## BaCuZnIn in R3m
PET-OMAD-S (machine-learned potential) results
mean atomic volume: 25.5 Å³/atom

## V-Mn-Ga compound VMnGa in #107
LDA results
mean atomic volume: 12.0 Å³/atom

## titanium tungsten tantalum carbide TiWTaC3 in #156
N12 results
mean atomic volume: 10.1 Å³/atom

## palladium germanide Pd2Ge in #129
PBEsol results
mean atomic volume: 15.1 Å³/atom

## AsCuSe in #164
HISS+SOC results
mean atomic volume: 21.4 Å³/atom
experiment: AsCuSe (Pbcn): volume = 21.29 Å³/atom (diffraction)

## Mg-Al compound Mg2Al in #194
PBEsol+D3 results
mean atomic volume: 19.5 Å³/atom

## tantalum ruthenium nitride TaRuN2 in #51
optB86b-vdW results
mean atomic volume: 10.2 Å³/atom

## Sr2CaWO6 in C2/m
r²SCAN-L results
mean atomic volume: 14.0 Å³/atom
experiment: Sr2CaWO6 (P21/c): volume = 13.84 Å³/atom (293 K, diffraction)

## zirconium nickel silicide ZrNi2Si2 in #139
PET-OMAD-S (machine-learned potential) results
mean atomic volume: 13.4 Å³/atom
experiment: volume = 13.61 Å³/atom (diffraction)

## Ge2S3Se in #164
rVV10 results
mean atomic volume: 21.3 Å³/atom

## Al2Ga2N3P in #35
r²SCAN results
mean atomic volume: 13.0 Å³/atom

## magnesium monosulfide in #136
PBEsol results
mean atomic volume: 23.5 Å³/atom
experiment: MgS (Fm-3m): volume = 17.61 Å³/atom (diffraction)

## barium metatantalate in #162, +0.8% biaxial strain in the (0001) plane
PBEsol results
mean atomic volume: 15.5 Å³/atom

## V2S in P4/nmm
vdW-DF3-opt1 results
mean atomic volume: 13.8 Å³/atom

## iridium selenide Ir3Se8 in #148
r²SCAN results
mean atomic volume: 19.8 Å³/atom

## CaFeMnGe2 in I-4m2
PBEsol results
mean atomic volume: 16.2 Å³/atom

## La-Pd-Hg-Ga compound LaPdHgGa2 in #22
r²SCAN+SOC results
mean atomic volume: 20.9 Å³/atom

## M-yttrium orthotantalate, at 3 GPa
HSE06 results
mean atomic volume: 12.0 Å³/atom
experiment: YTaO4 (P2/c) at ambient pressure: volume = 12.21 Å³/atom (diffraction)

## cadmium lead fluoride CdPbF6 in #148
HSE06 results
remark: doubtful: it relaxed to a cell whose proportions differ from the given one's by over 8%
mean atomic volume: 17.8 Å³/atom

## SbSiTe3 in #148
LDA results
mean atomic volume: 30.8 Å³/atom

## calcium palladium silicide Ca2Pd3Si in #166
HSE06 results
mean atomic volume: 18.4 Å³/atom

## MgCdTe2 in P4/mmm
PET-OMAD-S (machine-learned potential) results
mean atomic volume: 26.4 Å³/atom

## CuHfPSi in #129
LDA results
mean atomic volume: 14.3 Å³/atom

## InGa3NAs3 in Pm, +2% biaxial strain in the (010) plane
HSE06 results
mean atomic volume: 21.3 Å³/atom

## yttrium bismuth oxide YBiO3 in #161
LAK results
mean atomic volume: 16.5 Å³/atom

## D019 InNi3
PBEsol results
mean atomic volume: 12.5 Å³/atom

## Al2As4Ga5Sb3 in #160, -1% biaxial strain in the (10-10) plane
SevenNet-0 (machine-learned potential) results
mean atomic volume: 26.0 Å³/atom

## perovskite potassium tantalum oxide, -2.4% uniaxial strain along [001]
PBEsol results
mean atomic volume: 12.4 Å³/atom
experiment: unstrained KTaO3 (Pm-3m): volume = 12.69 Å³/atom (298 K, diffraction)

## francium potassium iodide FrKI2 in #166, -1.5% biaxial strain in the (0001) plane
PET-MAD-S 1.6 (machine-learned potential) results
mean atomic volume: 52.8 Å³/atom

## cadmium manganese telluride Cd2MnTe3 in #186
MACE-MPA-0 (machine-learned potential) results
remark: not the ground state
mean atomic volume: 35.7 Å³/atom

## β-trisilicon tetranitride in #176
vdW-DF3-opt2 results
mean atomic volume: 10.6 Å³/atom
experiment: volume = 10.40 Å³/atom (295 K, diffraction)

## K2NaSb in F-43m
LDA results
mean atomic volume: 30.5 Å³/atom